{"formula": "CaCu3O4", "sg": "Cmmm", "case": "under uniaxial strain of -1.5% in the [010] direction, other dimensions fixed", "xc": "GGA-PBEsol", "computed band gap [eV]": 0.00}
{"formula": "V6WRu", "sg": "P4/mmm", "xc": "HSE", "computed band gap [eV]": 0.00}
{"formula": "Bi3O4I", "sg": "P4/mmm", "xc": "GGA-PBEsol", "static permittivity": 35.5}
{"formula": "Ba2FeMoO6", "sg": "P4/mmm", "xc": "HSE", "remark": "doubtful", "largest spin moment on one atom [μB]": 4.149, "measured": "Ba2FeMoO6 (Fm-3m): ordered moment 4.1 μB (for Fe, give or take 0.1, at 10 K, by neutron diffraction, on a powder)"}
{"formula": "Ni2CuSn", "sg": "Fm-3m", "case": "-2% (111) biaxial strain", "xc": "DFT-LDA", "volume [Å³ per atom]": 12.2, "measured": "unstrained Ni2CuSn (Fm-3m): volume 13.05 Å³/atom (diffraction)"}
{"formula": "LuSc3O6", "sg": "R-3", "xc": "HSE", "volume [Å³ per atom]": 13.0}
{"formula": "ordered MgSn0.5Ge0.5O3", "sg": "C2/m", "xc": "PBE0", "computed band gap [eV]": 4.98}
{"formula": "AlB2-type CrB2", "xc": "DFT-LDA", "density of states within about 0.2 eV of the Fermi level [states/eV per atom]": 0.824, "mean Fermi velocity [10⁵ m/s]": 2.957, "largest spin moment on one atom [μB]": 0.000, "spin polarisation near the Fermi level [%]": 52.37, "measured": "ordered moment 0.5 μB (hexagonal C32 (AlB2-type), single crystal, for Cr, neutron scattering)"}
{"formula": "Hf4CO", "sg": "Pmmm", "xc": "r²SCAN", "volume [Å³ per atom]": 15.8}
{"formula": "Fe7Ni2", "sg": "P-3m1", "case": "+2.4% (0001) biaxial strain", "xc": "MEAM (force field)", "energy relative to the unstrained cell [meV/atom]": 14.40, "mean in-plane stress, positive in tension [GPa]": 7.907}
{"formula": "Pb2Zr3O8", "sg": "C2/m", "case": "+1.5% (010) biaxial strain", "xc": "HSE", "volume [Å³ per atom]": 16.7}
{"formula": "Pb2SiC", "sg": "R3m", "case": "at 1 GPa", "xc": "r²SCAN", "change in volume [%]": -1.718}
{"formula": "HgZrF6", "sg": "P-31c", "xc": "SevenNet-l3i5 (machine-learned potential)", "bulk modulus [GPa]": 10}
{"formula": "ordered Nb0.75Ta0.25Co", "sg": "P4/mmm", "xc": "GGA-PBEsol", "bulk modulus [GPa]": 210}
{"formula": "CuGe2SeTe2", "sg": "Imm2", "xc": "DFT-LDA", "remark": "doubtful: it includes the strain energy of another functional's geometry", "energy of formation [eV per atom]": 0.01}
{"formula": "Co3NiGe4", "sg": "C2/m", "xc": "HSE", "computed band gap [eV]": 0.00}
{"formula": "Ba5Ga5Sn", "sg": "P-6m2", "case": "-1.2% (0001) biaxial strain", "xc": "r²SCAN", "density of states within about 0.4 eV of the Fermi level [states/eV per atom]": 0.375, "energy relative to the unstrained cell [meV/atom]": 2.314, "mean in-plane stress, positive in tension [GPa]": -0.769}
{"formula": "CsRb2Co3F9", "sg": "C2", "xc": "r²SCAN", "largest spin moment on one atom [μB]": 2.780}
{"formula": "CsScTe2", "sg": "P63/mmc", "case": "constrained to the RbScTe2 lattice", "xc": "GGA-PBEsol", "mean electron mass [electron masses]": 0.49}
{"formula": "ScPt2Ge", "sg": "Cmcm", "xc": "HSE", "volume [Å³ per atom]": 16.5}
{"formula": "MgWCo4Ga2", "sg": "P4/mmm", "xc": "LAK", "net moment [μB per atom]": 0.37}
{"formula": "Si7C6Ge", "sg": "R3m", "case": "at 2 GPa", "xc": "r2SCAN-L", "remark": "doubtful: the average over energy may be far from the value at the Fermi level itself, and can even change the other way", "density of states within about 0.4 eV of the Fermi level [states/eV per atom]": 0.119}
{"formula": "CuZrP2", "sg": "P4/nmm", "xc": "GGA-PBEsol", "volume [Å³ per atom]": 14.6}
{"formula": "Pd2Ge", "sg": "P63/mmc", "xc": "MS2", "remark": "doubtful: it includes the strain energy of another functional's geometry", "energy of formation [eV per atom]": -0.47}